## RbKHg2Br6 in R3
r2SCAN+rVV10 results
cell volume per atom: 32.5 Å³ per atom

## Sr2NpO5(OH) in P1
DFT-r2SCAN results
cell volume per atom: 14.7 Å³ per atom

## Mg7Ag2 in P-3m1
DFT-r2SCAN results
cell volume per atom: 20.2 Å³ per atom

## Ba2LaIr in R3m
DFT-r2SCAN results
cell volume per atom: 45.1 Å³ per atom

## Sc2HfNi4Si4 in Immm
DFT-r2SCAN results
cell volume per atom: 13.9 Å³ per atom

## ytterbium (Yb) in Im-3m
DFT-r2SCAN results
cell volume per atom: 33.7 Å³ per atom
measured: Yb (Fm-3m): volume = 41.28 Å³/atom (diffraction)

## Ta2NbRuPt2 in Pmma
DFT-r2SCAN results
cell volume per atom: 16.2 Å³ per atom

## NbW3S8 in Pmm2
r2SCAN+rVV10 results
cell volume per atom: 18.4 Å³ per atom

## Sc5ZrN4 in C2/m
DFT-r2SCAN results
cell volume per atom: 14.1 Å³ per atom

## Y7Ir3 in P63mc
DFT-r2SCAN results
cell volume per atom: 26.1 Å³ per atom

## ZrTi4Ru in C2/m
DFT-r2SCAN results
cell volume per atom: 17.2 Å³ per atom

## PuVO3 in P-1
r2SCAN+U results
cell volume per atom: 11.8 Å³ per atom

## TlHgSbTe3 in Cmc21
r2SCAN+rVV10 results
cell volume per atom: 32.1 Å³ per atom

## MgMn6Sn6 in P6/mmm
DFT-r2SCAN results
cell volume per atom: 19.1 Å³ per atom

## CsHgNpTe3 in Cmcm
r2SCAN+rVV10 results
cell volume per atom: 37.8 Å³ per atom

## ScMgZn6 in Amm2
DFT-r2SCAN results
cell volume per atom: 16.0 Å³ per atom

## Co2MoGa in Fm-3m
DFT-r2SCAN results
cell volume per atom: 12.6 Å³ per atom

## Ca3Ni2Ga3 in Cmcm
DFT-r2SCAN results
cell volume per atom: 20.6 Å³ per atom

## Zr5Co4 in C2/m
DFT-r2SCAN results
cell volume per atom: 17.1 Å³ per atom

## Ti3Ni7As4 in C2/m
DFT-r2SCAN results
cell volume per atom: 12.9 Å³ per atom

## copper(I) dichromate (Cu2Cr2O7) in C2/c
r2SCAN+U results
cell volume per atom: 12.6 Å³ per atom

## LuPa2O6 in Immm
DFT-r2SCAN results
cell volume per atom: 12.9 Å³ per atom

## CsTlSiS3 in P-1
r2SCAN+rVV10 results
cell volume per atom: 29.5 Å³ per atom

## C6H4BCl3N2Se in C2/m
r2SCAN+rVV10 results
cell volume per atom: 14.0 Å³ per atom
measured: volume = 14.43 Å³/atom (296 K, diffraction)

## La6CoCu2 in P21/c
DFT-r2SCAN results
cell volume per atom: 29.9 Å³ per atom

## NICl in P21/c
r2SCAN+rVV10 results
cell volume per atom: 31.7 Å³ per atom

## Tl3B3S10 in P-1
DFT-r2SCAN results
cell volume per atom: 22.5 Å³ per atom
measured: volume = 21.79 Å³/atom (diffraction)

## BaLaNi2P2 in P-3m1
DFT-r2SCAN results
cell volume per atom: 20.6 Å³ per atom

## SrPd2GaSb in P4/nmm
DFT-r2SCAN results
cell volume per atom: 21.6 Å³ per atom

## Fe2Pd9Zn in P4/mmm
DFT-r2SCAN results
cell volume per atom: 14.4 Å³ per atom

## Rb8O3Br2 in P63mc
r2SCAN+rVV10 results
cell volume per atom: 37.6 Å³ per atom

## magnesium tetraborate (MgB4O7) in Cmcm
DFT-r2SCAN results
cell volume per atom: 7.5 Å³ per atom